Calculated properties

Nb1 Pd3 Ta1 in P4mm (in the unit cell of TaNbNi3) was studied in PBEsol, where its density of states N(E) averaged over approximately E_F ± 0.2 eV equals 0.661 states/eV per atom.
In1 Mn5 in Cmmm (+2% [010] uniaxial strain) was studied in PBEsol, where its lattice parameter along the a axis equals 3.805 angstrom, its b-axis lattice constant equals 10.28 angstrom, its lattice constant c equals 3.800 angstrom, its mass density equals 8.701 g/cm³, its mean nearest-neighbour distance equals 2.415 angstrom and its shortest center-to-vertex distance in the Mn coordination polyhedron equals 2.276 angstrom.
C8H7PO2 in P21 was studied in PBE0+SOC, where its theoretical energy gap equals 4.25 eV.
Hf1 O10 V2 W1 in P4 (pressure: 5 GPa) was studied in HSE06, where its volume equals 12.4 Å3/atom.
Ir1 La1 Pt3 Rh1 in Imma was studied in r²SCAN, where its Debye temperature derived from elastic moduli equals 298.9 K.
Within r²SCAN, tetragonal CaTiO3 perovskite (-1.5% [001] uniaxial strain) is found to have a volume of 11.2 Å3/atom. Measurements on unstrained CaTiO3 (I4/mcm) find a volume of 11.76 Å³/atom (298 K, diffraction).
Within r²SCAN, Co4 Ir4 Rh1 Ti3 in P2/m is found to have a total magnetic moment per atom of 0.58 μB per atom.
Ag1 Mg4 Pt2 in R-3m (biaxially strained by -1.6% in the (0001) plane) was studied in r²SCAN, where its lattice parameter along the a axis equals 4.439 angstrom, its lattice constant c equals 21.70 angstrom, its mass density equals 8.005 g/cm³, its mean nearest-neighbour distance equals 2.670 angstrom, its shortest center-to-vertex distance in the Mg coordination polyhedron equals 2.633 angstrom and its longest Mg bond length in the first coordination shell equals 3.390 angstrom.
Cd5Zn2Se2Te5 in R3m was studied in Stillinger-Weber (force field), where its volume equals 30.4 Å3/atom.
Within PBEsol, B3 MgTe is found to have a theoretical energy gap of 2.35 eV. Experimentally, it has a band gap of 3.6 eV.
Within r²SCAN, Pd2Si in P63/mmc (at 15 GPa) is found to have a lattice parameter along the a axis of 4.113 angstrom, a lattice constant c of 5.404 angstrom, a mass density of 10.11 g/cm³, a mean nearest-neighbour distance of 2.484 angstrom, a shortest center-to-vertex distance in the Pd coordination polyhedron of 2.375 angstrom and a longest Pd bond length in the first coordination shell of 2.732 angstrom. In the lab, Pd2Si (P-62m) at ambient pressure shows a density of 9.59 g/cm³.
Cu1 Pd2 Sn1 in Pmma was studied in PBEsol, where its volume equals 15.1 Å3/atom.
Within PBEsol, Fe3 Se4 in C2/m (-2% [100] uniaxial strain) is found to have a density of states N(E) averaged over approximately E_F ± 0.2 eV of 0.898 states/eV per atom, a spin polarisation near the Fermi level of -4.80 %, a largest on-site spin moment of 0.821 μ_B, an energy relative to the unstrained structure of 1.454 meV per atom and a uniaxial tensile stress (negative in compression) of -1.534 GPa. As measured, unstrained Fe3 Se4 (monoclinic Cr3S4 type, C2/m) has an ordered moment of 2.27 μB (powder, for Fe, 4.2 K, neutron diffraction).
Within PBEsol, Au2 F6 Li1 in P321 (in the unit cell of LiCu2F6) is found to have a density of states N(E) averaged over approximately E_F ± 0.2 eV of 0.381 states/eV per atom.
Within PET-MAD-S 1.6 (machine-learned potential), Cd2 Hg4 S3 Se3 in P1 (biaxially strained by +1% in the (010) plane) is found to have a volume of 27.9 Å3/atom.
Within LDA, Ca2 Cd1 Co3 in R-3m is found to have an enthalpy of formation of 0.07 eV atom⁻¹.
CdF2 in Pnma (+1% biaxial strain in the (010) plane) was studied in BLYP, where its electron effective mass equals 0.34 m0. Experiment gives unstrained CdF2 (Fm-3m) an electron mass of 0.4 m_e.
Within HSE06, ordered PbZnS0.5Se1.5 in R3m is found to have a theoretical min. direct gap of 1.730 eV.
Al1 F6 Ni1 Tl1 in P312 was studied in PBEsol+DMFT, where its largest lasting magnetic moment of any d shell in the paramagnetic regime equals 1.934 μ_B and its instantaneous d-shell moment (maximum over sites) equals 1.950 μ_B.
Within r²SCAN, Cr2B in I4/mcm (+2% biaxial strain in the (001) plane, other dimensions held) is found to have a theoretical energy gap of 0.00 eV. When unstrained Cr2B (tetragonal, I4/mcm) is measured, the band gap is 0 eV (metallic, no gap).
Within r2SCAN+D3(BJ), ordered VPtS3Te0.5Se0.5 in P1 is found to have a volume of 19.7 Å3/atom.
Au3 Ca2 Cd2 Pd1 in P3m1 (in the unit cell of Ca2PdAu3In2) was studied in HSE06, where its theoretical energy gap equals 0.00 eV.
rock-salt ScN in Fm-3m (+0.5% biaxial strain in the (001) plane) was studied in MACE-MPA-0 (machine-learned potential), where its lowest ω_opt(Γ) (< 0 if imaginary) equals 274.4 cm⁻¹.
Within HSE06+D3(BJ), C4HClN2S2 in P21/c is found to have a theoretical min. direct gap of 2.465 eV.